First-principles data

Ti2MoAl (Fm-3m) by DFT (LDA) => ΔHf -0.4 eV atom⁻¹
Cd2SeTe (P3m1), (11-20) surface, 4.5 Å film by DFT-PBE => surface energy per unit area 0.2 J m-2
bcc K(111) surface, 7.6 Å thick layer by RPBE => work function 2.2 eV; vs experiment: K (Im-3m): work function = 2.2 eV (value at 0 K)
tetragonal WGe2(001) surface (I4/mmm), 16.4 Å thick layer by r²SCAN+rVV10 (remark: doubtful: it includes the strain energy of another functional's geometry) => surface energy per unit area 2.0 J m-2
4H-SiC(10-10) surface, slab thickness 10.7 Å, H-passivated by rev-vdW-DF2 => conduction band minimum below the vacuum level 2.6 eV
rock-salt LiCl(001) surface (Fm-3m), 12.8 Å thick layer by DFT (LDA) => conduction band minimum below the vacuum level 1.6 eV
zinc-blende BP (F-43m), (110) surface, 8.0 Å film by LAK => ionization potential 6.0 eV
CuAu-I-type PtMn by DFT-PBEsol => mean density of states in a window of roughly ±0.4 eV centred on EF 0.449 states/eV per atom, near-EF spin polarization -6.10 %, largest local spin magnetic moment μ_spin 4.147 μ_B; vs experiment: ordered moment = 4.3 μB (for Mn, atomically ordered)
TiSi2, (010) surface slab, approximately 8 Å thick by AM05 => mean density of states in a window of roughly ±0.2 eV centred on EF 0.525 states/eV per atom
alpha-Ga2O3 (R-3c), neutral Ga vacancy, 40-atom cell by rSCAN => net spin magnetic moment per cell 3 μ_B, largest local spin magnetic moment μ_spin 0.470 μ_B
tetragonal In2AsN (P-4m2), silicon atom occupying a nitrogen lattice site, Si doping level: 25% by DFT-PBEsol => unit-cell edge length a 4.052 Å, c-axis lattice parameter 5.535 Å, mean distance between the dopant and its 4 nearest neighbours 2.551 Å, relative change in volume per atom 7.442 %
rhombohedral PbSnSTe (R3m) by SCAN (remark: doubtful: it includes the strain energy of another functional's geometry) => ΔHf -0.4 eV atom⁻¹
monoclinic ordered Zr0.25Ti0.75O2 (Pm), neutral missing oxygen atom (site 7 of 8), 24 atoms per supercell, pure elements as reference by DFT-PBE => defect formation enthalpy ΔHf 5.8 eV
monoclinic FeNi6 (C2/m) by PET-OMat-S (machine-learned potential) => K0 170 GPa
hexagonal MoVS2Te2 (P-6m2), aluminum atom occupying a molybdenum lattice site, substitution level 1/4 by DFT (r2SCAN) => mean density of states in a window of roughly ±0.4 eV centred on EF 0.416 states/eV per atom, near-EF spin polarization -29.04 %, net spin magnetic moment per cell 4.887 μ_B, largest local spin magnetic moment μ_spin 1.190 μ_B
TaMoS4, 2D sheet by DFT (r2SCAN) => average nearest-neighbor distance 2.429 Å, vertical distance between the top and bottom atoms 3.103 Å, unit-cell edge length a 3.275 Å, b lattice parameter 5.683 Å, mean S–neighbor distance (3 nearest neighbors) 2.439 Å
trigonal ordered Ge0.25Si0.75 (P3m1) by HSEsol => theoretical energy band gap 0.9 eV
trigonal HfTi2N3 (P-3m1) by DFT-PBE => mean density of states in a window of roughly ±0.4 eV centred on EF 0.367 states/eV per atom
orthorhombic TiSi (Cmmm) by DFT (r2SCAN) => mean density of states in a window of roughly ±0.2 eV centred on EF 0.505 states/eV per atom, Fermi-surface average of vF 4.753 10⁵ m/s
rhombohedral LiAgH3 (R3c) by DFT-PBE => unit-cell edge length a 4.994 Å, c-axis lattice parameter 13.30 Å, mass density 4.087 g/cm³, average nearest-neighbor distance 1.917 Å, shortest interatomic distance d_min 1.857 Å
Ga5AlN6 (P31m), C substituting for N (site 3 of 3), 5.56% C by hybrid DFT (HSE06) => theoretical maximum gap around the Fermi energy 2.762 eV, theoretical energy separation between the highest filled and lowest empty states 0.000 eV, net spin magnetic moment per cell 1 μ_B, largest local spin magnetic moment μ_spin 0.253 μ_B
monoclinic LuScTi2O7 (C2) by TPSS => theoretical maximum gap around the Fermi energy 3.741 eV, theoretical energy separation between the highest filled and lowest empty states 3.741 eV
R8 Si (R-3), neutral Si interstitial, 32-atom cell by DFT-PBE => displacement d_max of the most displaced host atom 1.030 Å
orthorhombic Se (Pbam) by DFT-PBEsol => volume 22 Å³ per atom; vs experiment: Se (P21/c): volume = 29.25 Å³/atom (150 K, diffraction)